Calculated properties

crystal  symmetry  case  method  remark  result  experimental value
TlCu2BiCl6  #148  -  DFT (PBEsol)  doubtful  hole effective mass mh* harmonically averaged over directions 2.781 m0  -
Sr2InBi5  #139  initial space group I4/mmm  HSE06 hybrid DFT  -  formation energy from the elements -0.46 eV/atom  -
W6Fe7 mu phase  -  -  HSEsol  -  magnetization M 1.44 μB/atom  -
Nb2Co7  #12  (100) in-plane biaxial strain of +0.8%  DFT (PBEsol)  -  cell volume per atom 11.7 A^3/atom  -
RbKHfCl6  I-4  -  PET-OMAD-S+D3(BJ) (machine-learned potential)  -  cell volume per atom 26.0 A^3/atom  -
NiPbH6  #166  +2.4% equibiaxial strain in (10-10), other strain components zero  DFT (PBEsol)  -  strain energy per atom 3.172 meV atom⁻¹; mean in-plane stress σ∥ (positive = tensile) 2.505 GPa  -
Ba2BiTaO6  #12  -4.5% uniaxial deformation along [010], cell otherwise fixed  GLLB-SC  doubtful  hole effective mass mh* harmonically averaged over directions 0.474 m0  -
BiScO3  #161  -  HSE06 hybrid DFT  -  computed energy gap 4.22 eV  -
Y5BSe4  I4/m  -  TASK  -  computed energy gap 0.00 eV  -
Fe5PtPdNi  #38  (001) in-plane biaxial strain of -0.5%  MACE-MPA-0 (machine-learned potential)  -  strain energy per atom 0.263 meV atom⁻¹; mean in-plane stress σ∥ (positive = tensile) -0.678 GPa  -
Pb3CdS4  I4/mmm  -  MS0  -  density of states within about 0.4 eV of the Fermi energy 0.032 states/eV per atom  -
HfTaCN  #156  -  r2SCAN meta-GGA  -  density ρ 13.45 g cm⁻³; average nearest-neighbor distance 2.245 Å; lattice parameter a 3.106 Å; lattice parameter c 11.39 Å; ⟨dNN⟩ (Ta site, 6-fold coordination) 2.259 Å  -
Cu4CdSi2S7  #5  -  HSE06 hybrid DFT  -  density ρ 4.097 g cm⁻³; average nearest-neighbor distance 2.210 Å; lattice parameter a 11.63 Å; b-axis length 5.439 Å; lattice parameter c 8.422 Å; conventional-cell β 100.0 degrees  -
SbAlCl6  #12  -  CHGNet 0.3.0+D3(BJ) (machine-learned potential)  -  cell volume per atom 27.7 A^3/atom  -
Pb5Ge6C  #6  -  HSE06 hybrid DFT  -  formation energy from the elements 0.41 eV/atom  -
orthorhombic ZnGeN2  Pna21  +1% uniaxial strain along [001]  r2SCAN meta-GGA  -  longest Ge bond length in the first coordination shell 1.874 Å; strain averaged over the two transverse directions -0.211 %  -
ZrPtNi3Pd  #9  -  PET-OMat-S (machine-learned potential)  -  Hill shear modulus 83.47 GPa; E_VRH 218.5 GPa; highest phonon frequency at q = 0 for the cell used in the calculation 359.9 1/cm; energy relative to the ordered R3m structure -4.297 meV atom⁻¹; isotropic Poisson ratio (VRH) 0.309; polycrystalline longitudinal elastic wave velocity vl 5.159 km s⁻¹  -
YSc2In2N5  #160  uniaxial strain ε = +1% along [0001]  DFT (PBEsol)  -  cell volume per atom 12.4 A^3/atom  -
C26H18N4Ni  #36  -  rVV10  -  cell volume per atom 9.2 A^3/atom  volume = 9.38 Å³/atom (150 K, diffraction)
HfNb2P  #63  (001) in-plane biaxial strain of +3%  PET-OMat-S (machine-learned potential)  -  strain energy per atom 23.07 meV atom⁻¹; mean in-plane stress σ∥ (positive = tensile) 6.647 GPa  -
CsCl-type CoSi  #221  -  rMS-RPBEl  -  density of states within about 0.2 eV of the Fermi energy 0.569 states/eV per atom; ⟨vF⟩ 2.565 10⁵ m/s; spin polarization P close to the Fermi level -65.22 %; highest spin moment of any atom 0.905 Bohr magnetons  -
wurtzite BP  #186  applied [1-100]–[11-20] shear of +4.5%  mBEEF  -  hole effective mass mh* harmonically averaged over directions 0.354 m0; strain energy per atom 13.88 meV atom⁻¹; shear stress 8.584 GPa  -
C6H8P2  #14  -  r2SCAN+D4  -  electron effective mass 0.50 m0  -
C4H6I2N2Zn  #63  under 0.5 GPa pressure  r2SCAN+D3(BJ)  -  cell volume per atom 16.1 A^3/atom  C4H6I2N2Zn (Cmcm) at ambient pressure: volume = 17.37 Å³/atom (220 K, diffraction)